Experiment gives unstrained UO2Br (Cmcm) a volume of 20.63 Å³/atom (diffraction). According to vdW-DF2, UO2Br [Cmcm] (+2.4% uniaxial strain along [100]) has a V/N of 22.9 Å³ per atom.
According to r2SCAN+rVV10, MgZrCoIn [F-43m] has a V/N of 16.8 Å³ per atom.
At the PET-OMat-S (machine-learned potential) level, Sr6TeS4Se [C2/m] shows a V/N of 30.1 Å³ per atom.
At the r2SCAN meta-GGA level, Ru2NiCuAl6 [Amm2] shows a V/N of 13.3 Å³ per atom.
According to DFT (PBEsol), Fr3RbCu4 [Pmmm] has a V/N of 35.9 Å³ per atom.
According to DFT (PBEsol), ZnInGeAs3 [Cm] has a V/N of 24.3 Å³ per atom.
According to r2SCAN meta-GGA, RuCoNi [P3m1] has a V/N of 11.9 Å³ per atom.
According to AM05, Na2AlH5 [P4/mmm] ((110)-plane biaxial strain: +3.6%) has a V/N of 12.9 Å³ per atom.
At the vdW-DF2 level, In2ScAlO6 [C2/m] shows a V/N of 11.9 Å³ per atom.
According to mBEEF, Sr3ZnS4 [P4/mmm] has a V/N of 25.7 Å³ per atom.
At the MACE-MPA-0 (machine-learned potential) level, Mn2Fe3Al4 [P-3m1] (at 12 GPa) shows a V/N of 11.4 Å³ per atom.
At the r2SCAN meta-GGA level, Bi2RuScO6 [P4/mmm] shows a V/N of 12.8 Å³ per atom.
According to PET-OMAD-S (machine-learned potential), Ba2AgIn7 [P-4m2] has a V/N of 28.3 Å³ per atom.
At the DFT (PBEsol) level, Cs2Rb2AuBr2Cl [P2/m] shows a V/N of 41.9 Å³ per atom.
According to MACE-MPA-0 (machine-learned potential), VCrPt6 [P4/mmm] ((001)-plane biaxial strain: -1.5%) has a V/N of 14.9 Å³ per atom.
According to r2SCAN meta-GGA, Cd3Be2Se3Te2 [R3m] (at 4 GPa) has a V/N of 20.6 Å³ per atom.
According to HSE06 hybrid DFT, Nb3Ru5Co4 [Pmmm] has a V/N of 13.1 Å³ per atom.
In experiments on C12H12S4 (P21/c), the volume is 10.66 Å³/atom (296 K, diffraction). At the rVV10 level, C12H12S4 [P2_1/c] (remark: doubtful: the cell isn't fully relaxed) shows a V/N of 10.1 Å³ per atom.
According to DFT (PBEsol), CoPtSn8 [C222] has a V/N of 22.4 Å³ per atom.
According to DFT (PBEsol), chromium(II) oxide [P4_2/mmc] has a V/N of 10.8 Å³ per atom.
At the B3PW91 level, ZnHfN2 [P3m1] shows a V/N of 12.1 Å³ per atom.
At the DFT (PBEsol) level, Nb2V3Ru3 [Cmmm] shows a V/N of 14.2 Å³ per atom.
In experiments on Ag3P11 (Cm), the volume is 20.31 Å³/atom (diffraction). At the PET-OMat-S (machine-learned potential) level, Ag3P11 [Cm] shows a V/N of 20.8 Å³ per atom.
According to r2SCAN meta-GGA, Lu6In2O [Fm-3m] ((001)-plane biaxial strain: -1%) has a V/N of 22.9 Å³ per atom.